perovskite CaSnO3, stress-free, space group Pnma, pseudocubic axes a ≤ b ≤ c by r²SCAN+rVV10 => lattice parameter a 3.936 Å, b 3.949 Å, length of lattice vector c 3.949 Å, formula unit volume Vfu 61.37 Å^3
AlPtHf in #189 by r2SCAN => lattice parameter a 6.720 Å, length of lattice vector c 4.005 Å
HfGeTe in #129 by r2SCAN => lattice parameter a 3.731 Å, length of lattice vector c 10.248 Å; vs measured: a = 3.87, c = 8.5 Å (diffraction)
wurtzite AlN co-doped with Zn (8.33% of cation sites) and V (4.17% of cation sites), 0 GPa, Al42Zn4V2N48 quasirandom supercell, single configuration by r2SCAN (remark: not checked against measurements) => lattice parameter a 3.123 Å, unit-cell dimension along the c axis 5.005 Å
TiO2 (anatase, 8 f.u.) with In on 2 of the Ti sites and F on 2 of the O sites, lowest-energy configuration in the search, zero-stress geometry, symmetry P-421m, a ≤ b along the parent anatase axes by LDA (remark: not checked against measurements) => lattice parameter a 3.773 Å, b 3.773 Å, length of lattice vector c 10.148 Å, formula unit volume Vfu 36.12 Å^3
wurtzite AlN co-doped with 12.5% Mg and 12.5% Hf on the cation sublattice, with the dopants forming complete columns along the c axis, Al36Mg6Hf6N48 cell at its equilibrium lattice parameters by LDA (remark: not checked against measurements) => lattice parameter a 3.189 Å, unit-cell dimension along the c axis 4.949 Å
SnNi4Lu in #216 by r2SCAN => lattice parameter a 6.927 Å; vs measured: a = 6.981 Å (diffraction)
TiO2 in the rutile structure, (110) film clamped to the lattice of RhO2, space group Cmm2, the ideal rutile cell's axes a ≤ b by LDA (remark: not checked against measurements) => lattice parameter a 4.464 Å, b 4.464 Å, length of lattice vector c 3.061 Å, formula unit volume Vfu 30.50 Å^3, max. cell-angle deviation from 90° 0.9 °
wurtzite AlN co-doped with Ca (8.33% of cation sites) and Ti (8.33% of cation sites), (0001) film, +2% biaxial strain, one Al40Ca4Ti4N48 SQS by r2SCAN (remark: not checked against measurements) => lattice parameter a 3.248 Å, unit-cell dimension along the c axis 4.946 Å
polar orthorhombic (Pca21) HfO2 with uncompensated vacancies on 3.12% of the O sites, stress-free, Hf32O62 cell by LDA (remark: not checked against measurements) => lattice parameter a 5.182 Å, lattice parameter b 4.974 Å, unit-cell dimension along the c axis 4.977 Å
GaN in the flat-layer P6_3/mmc-type hexagonal structure (planarity imposed), 16.7% of cation sites occupied by Sc, film constrained in plane to the (0001) net of the wurtzite phase, equibiaxial strain -3%, alloy modeled by one Ga40Sc8N48 SQS by r2SCAN (remark: not checked against measurements) => lattice parameter a 3.145 Å, unit-cell dimension along the c axis 5.823 Å
rock-salt SnP in Fm-3m by PBEsol => lattice parameter a 5.514 Å; vs measured: a = 5.536 Å (NaCl type)